Ga2NP (space group R3m) by DFT (LDA) → volume per atom 15 A^3/atom
MgZnO2 (space group C2/m) by r2SCAN+D3(BJ) → volume per atom 9 A^3/atom
alpha-quartz SiO2 (space group P3221), -1% uniaxial strain along [0001] by Vashishta (force field) → volume per atom 13 A^3/atom; vs experiment: unstrained SiO2 (P3221): volume 12.55 Å³/atom (diffraction)
Ga<sub>3</sub>P<sub>2</sub>As (space group Imm2, #44), -2.4% axial strain in the [001] direction by PET-OMAD-S+D3(BJ) (machine-learned potential) → elastic strain energy 2.729 meV/atom, applied uniaxial stress (σ > 0 for tension) -1.761 GPa
RuCo<sub>2</sub>Cu (space group C2/m, #12), +3.6% strain along [010], no Poisson relaxation by DFT-PBEsol (remark: not the ground state) → mean density of states in a window of roughly ±0.2 eV centred on E<sub>F</sub> 1.516 states/eV per atom, average band velocity magnitude at E<sub>F</sub> 2.066 10⁵ m/s, near-E<sub>F</sub> spin polarization -11.69 %, maximum site-projected spin moment 1.305 μ_B, applied uniaxial stress (σ > 0 for tension) 11.67 GPa
Ti<sub>3</sub>Nb<sub>3</sub>C<sub>4</sub> (space group P3m1, #156) by DFT-r2SCAN → volume per atom 13 A^3/atom
YGaTe2H2 (space group Pmm2) by DFT-PBEsol → volume per atom 19 A^3/atom
ScInO<sub>3</sub> (space group R3c, #161), ε<sub>biax</sub> = -2.4% in the (0001) plane by DFT-PBEsol → volume per atom 12 A^3/atom
VN (space group I4/mmm, #139) by DFT-PBE → net magnetic moment μ 0.0 μB/atom
In<sub>2</sub>Ga<sub>2</sub>AlAs<sub>5</sub> (space group Cm, #8), +1.5% strain along [001], no Poisson relaxation by GFN1-xTB (tight binding) (remark: doubtful: the reference from which the result counts may be unsound) → elastic strain energy -4.279 meV/atom
rutile-type CoF<sub>2</sub> by PBEsol+U → maximum site-projected spin moment 2.817 μ_B; vs experiment: ordered moment 2.57 μB (for Co, at a low temperature)
delafossite CuInO<sub>2</sub>, ε<sub>biax</sub> = +0.5% in the (10-10) plane by DFT-PBEsol → out-of-plane strain ε<sub>⊥</sub> for the (10-10) orientation -0.509 %
LaYLu<sub>2</sub>O<sub>6</sub> (space group R32, #155) by SevenNet-0 (machine-learned potential) → lowest optical phonon frequency at Γ (imaginary shown as negative) -169.1 cm^-1
HfV4N5 (space group Immm) by DFT-r2SCAN → volume per atom 9 A^3/atom
KNaO8I2 (space group R-3m) by SevenNet-l3i5+D3(BJ) (machine-learned potential) → lowest optical phonon frequency at Γ (imaginary shown as negative) 39.32 cm^-1
Mn<sub>2</sub>PCl (space group Cm, #8) by MACE-MPA-0 (machine-learned potential) (remark: doubtful: it relaxed to a cell whose proportions differ from the given one's by over 8%) → heat of formation -0.5 eV atom⁻¹